DFT results

At the HISS level, carbon disulfide (CS2) [P4_2/mnm] shows a computed smallest direct gap of 4.432 eV.
At the hybrid DFT (HSE06) level, Ag5Te2Cl [C2/m] shows a computed smallest direct gap of 2.198 eV and a directional harmonic mean hole mass ⟨1/mh*⟩⁻¹ of 0.557 m0.
According to WC, strontium nickelate (SrNiO3) [P6_3mc] (under biaxial strain of -2.25% in the (11-20) plane, other dimensions fixed) has a computed smallest direct gap of 1.279 eV.
At the optB86b-vdW level, lead cadmium tin sulfide (Pb2CdSnS4) [R-3m] shows a computed smallest direct gap of 0.413 eV.
At the DFT (r2SCAN) level, magnesium aluminum tantalum oxide (Mg2AlTaO6) [R3] shows a computed smallest direct gap of 5.141 eV.
When BiTaO4 (P-1) is measured, the band gap is 3.06 eV (powder, UV-vis diffuse reflectance). At the LC-ωPBE level, bismuth tantalate (BiTaO4) [I4_1/amd] shows a computed smallest direct gap of 9.618 eV and a median optical transition energy of 13.59 eV.
At the GW (G0W0 from PBE) level, O12Sc6Te [R-3] (P = 4 GPa) shows a computed smallest direct gap of 5.948 eV and a median optical transition energy of 10.45 eV.
At the DFT (LDA) level, C8H9NSe [P-1] (P = 1 GPa) shows a computed smallest direct gap of 1.843 eV.
According to DFT (LDA), BaGe3Te4 [Pm] ((100) biaxial strain, ε = +1.5%) has a computed smallest direct gap of 0.611 eV.
At the vdW-DF-cx level, C7H12Cl6N6O6 [C2] (at 2 GPa) shows a computed smallest direct gap of 3.536 eV.
At the r2SCAN+D4 level, CH7N7O4 [Pc] (+1.5% biaxial strain in the (001) plane, other dimensions held) shows a computed smallest direct gap of 2.868 eV.
According to revPBE0, aluminum tantalate (AlTaO4) [P1] (lattice fixed to that of GaTaO4) has a computed smallest direct gap of 5.417 eV.
According to DD-r2SCANH, carbon dioxide (CO2) [Pbcn] (P = 4 GPa) has a computed smallest direct gap of 11.65 eV.
At the TASK level, Bi4P2Se3 [P-3m1] (lattice fixed to that of Bi4As2Se3) shows a computed smallest direct gap of 1.131 eV.
At the OFR2 level, C12H10Cl2CdN2O4 [P-1] shows a computed smallest direct gap of 2.591 eV.
According to DFT (r2SCAN), Y3Lu3Ta2O14 [C2] (+1.2% shear strain between [010] and [001]) has a computed smallest direct gap of 4.107 eV.